Calculated properties

## SnCdTe₂ in P4̄m2, #115
HSE06 results
calculated minimum vertical band gap: 1.080 eV

## CaPb2Te3 in I4/mmm
r2SCAN results
calculated minimum vertical band gap: 1.468 eV

## InAl₄As₄Sb in R3m, #160, -0.5% (0001) biaxial strain
SCAN results
calculated minimum vertical band gap: 0.923 eV

## InSeS in C2/m, #12
HSE06+D3 results
calculated minimum vertical band gap: 1.378 eV
arithmetic mean of the Voigt and Reuss shear moduli: 24.53 GPa
Young's modulus E in the Hill approximation: 62.39 GPa
Poisson's ratio (Voigt–Reuss–Hill average): 0.272

## HfAl2F8 in C2/m, -1% biaxial strain in the (010) plane
evGW@r2SCAN results
calculated minimum vertical band gap: 7.683 eV

## NaCd₂InS₄ in I4̄2m, #121
revM06 results
calculated minimum vertical band gap: 3.928 eV

## In6WO12 in R-3, +1.6% biaxial strain in the (10-10) plane
DD-RSH-CAM results
calculated minimum vertical band gap: 4.387 eV

## ZnHg₃S₄ in R3m, #160
GW (G0W0 from HSE06) results
calculated minimum vertical band gap: 0.877 eV

## Li₂HgGeS₂Se₂ in Fmm2, #42, (001) plane strained biaxially by +2%, remaining dimensions unchanged
HSE06 results
calculated minimum vertical band gap: 2.000 eV
E_strained − E_unstrained: 5.367 meV atom⁻¹
mean in-plane stress (negative in compression): 1.792 GPa

## HfSn₂S₆ in C2/m, #12
HSE12s results
calculated minimum vertical band gap: 2.046 eV

## SrPbTeO₆ in P312, #149, with the lattice vectors of SrSnTeO₆
r2SCAN results
calculated minimum vertical band gap: 2.819 eV

## Mg₂SbAs₃ in Cmc2₁, #36, at 0.5 GPa
r2SCAN results
calculated minimum vertical band gap: 1.050 eV

## AlSe, sheet
WC results
calculated minimum vertical band gap: 2.553 eV

## Ag₄CuAuTa₂Te₈ in I4̄m2, #119
PBEsol results
calculated minimum vertical band gap: 1.374 eV

## MgZnO₂ in R3̄m, #166
LDA (VWN) results
calculated minimum vertical band gap: 2.974 eV
measured: MgZnO2 (alloy, P63mc): band gap = 4.5 eV (film)

## Ga₆AlPSb₆ in Imm2, #44
HISS results
calculated minimum vertical band gap: 1.283 eV

## CH₈N₄O₄S in P1̄, #2, at 0.5 GPa
HSE06+D3(BJ) results
calculated minimum vertical band gap: 7.085 eV

## CdI2-type ytterbium(II) iodide
DD-RSH-CAM results
remark: 4f levels left out
calculated minimum vertical band gap: 5.914 eV

## C3H5NTe2 in P-1, at 4 GPa
HSE06+D3 results
calculated minimum vertical band gap: 2.026 eV

## C2H7N3O2 in P-1
HSE06+D3(BJ) results
calculated minimum vertical band gap: 5.282 eV
orientationally averaged effective hole mass (harmonic average): 3.646 mₑ

## LiCuZnHfS4 in P222, +1% uniaxial strain along [010]
r2SCAN0 results
calculated minimum vertical band gap: 3.621 eV

## CaNiO₃ in P6₃mc, #186
evGW0@r2SCAN results
calculated minimum vertical band gap: 3.795 eV

## C8H6S2 in P21/c, +0.75% uniaxial strain along [001]
DD-r2SCANH results
calculated minimum vertical band gap: 4.848 eV

## C₅H₅FIN in P2₁/m, #11
LDA results
calculated minimum vertical band gap: 1.994 eV

## Na3TaF8 in C2/c, at 6 GPa
SCAN results
calculated minimum vertical band gap: 5.644 eV

## FrKNaSb in P3̄m1, #164, with the lattice vectors of FrRbNaSb
HSE06 results
calculated minimum vertical band gap: 0.640 eV
arithmetic mean of the Voigt and Reuss shear moduli: 4.82 GPa
Young's modulus E in the Hill approximation: 11.35 GPa
C11: 23.82 GPa
C12: 6.46 GPa
C13: 4.16 GPa

## beta-acetonitrile (C₂H₃N) in Cmc2₁, #36, uniaxial [010] strain of +1.5%
GLLB-SC results
calculated minimum vertical band gap: 10.10 eV

## Ag₂TlNbO₄ in I4̄2m, #121
DD-r2SCANH results
calculated minimum vertical band gap: 4.084 eV

## LaTlSe₂ in R3̄m, #166
GW (G0W0 from PBE) results
calculated minimum vertical band gap: 3.760 eV

## InGa₄P₄Sb in Cm, #8
PBEsol results
calculated minimum vertical band gap: 0.629 eV

## Ga₃AuO₆ in P1̄, #2, with the lattice vectors of Sc₃AuO₆
HSE06 results
calculated minimum vertical band gap: 3.128 eV

## PbZn₃SeTe₃ in Amm2, #38
B1WC results
calculated minimum vertical band gap: 1.922 eV